Simulation summary

Calculations on In4GaAsSb4 (space group R3m) (at 4.5 GPa) with v2-sregTM yield a density of states within about 0.2 eV of the Fermi level of 0.029 states/eV per atom. With HISS, we obtain for Hf2Zr2Al3 (space group P6/mmm) a volume of 19.5 Å³/atom. With MACE-MPA-0 (machine-learned potential), we obtain for La2YO3 (space group P-3m1) an elastic constant C44 of 74.44 GPa, a Poisson's ratio (Hill average) of 0.304, a longitudinal speed of sound in a polycrystal of 5.711 km/s, a transverse speed of sound in a polycrystal of 3.031 km/s and an elastic Debye temperature of 401.4 K. With HSE06 hybrid DFT, we obtain for MgCu2In (space group P4/mmm) a calculated band gap of 0.00 eV. With HLE16, we obtain for RbNaTeBr4Cl2 (space group C2) a mean electronic relative permittivity of 2.625 and a long-wavelength refractive index (mean over directions) of 1.620. With GGA-PBEsol, we obtain for InAl2BAs4 (space group R3m) (remark: without LO-TO splitting) a highest zone-center phonon frequency of 619 cm-1. Calculations on SrMn2As2 (space group I4/mmm) (at 0.5 GPa) with r2SCAN+rVV10 yield a largest spin moment on one atom of 3.958 μB. Experimentally, SrMn2As2 (trigonal CaAl2Si2-type, P-3m1) at ambient pressure has an ordered moment of 3.6 μB (for Mn, neutron diffraction). Calculations on Y2S2Se (space group Immm) with GGA-PBEsol yield a static dielectric constant of 14.5.